Simulation summary

GLLB-SC run on ordered Sn0.5Ge0.5Te, nanosheet, +1% biaxial strain in its plane (remark: doubtful) finished: mean electron effective mass = 0.14 m_e
HSE06 run on ordered Cd0.5Zn0.5Se (space group P3m1, #156) finished: theoretical smallest direct gap = 1.791 eV; vs measured: Cd0.5Zn0.5Se (alloy, F-43m): band gap 2.1 eV (experimental value quoted from Adachi's 2009 compilation)